Calculated properties

formula  symmetry  case  theory  result  lab value
Pb5S2I6  C2/m  on the r2SCAN+rVV10 structure  HISS  calculated min. direct gap 2.68 eV  optical gap = 2.0 eV (single crystal, 298 K, approximate value, reflectance)
brannerite-type MgV2O6  C2/m  -  r2SCAN+D3  length of lattice vector a 9.252 Å; lattice constant b 3.450 Å; unit-cell parameter c 6.682 Å; β 112.90 °  a = 9.296, b = 3.5, c = 6.741 Å (monoclinic brannerite-type, powder XRD, on the paper's own axes)
orthorhombic CrCl2 (chromium chloride)  Pnnm  -  r2SCAN0  mean atomic volume 23.5 Å^3/atom  volume = 23.00 Å³/atom (diffraction)
tetragonal LaOCl  -  -  DFT (r2SCAN)  mean atomic volume 19.8 Å^3/atom  volume = 19.47 Å³/atom (293 K, diffraction)